When Ba2BiSbO6 in Cm (2 + 2 superlattice) is calculated with hybrid DFT (HSE06), the volume per atom is 15.8 Å3/atom. Measurements on Ba2BiSbO6 (R-3) find a volume of 15.66 Å³/atom (diffraction).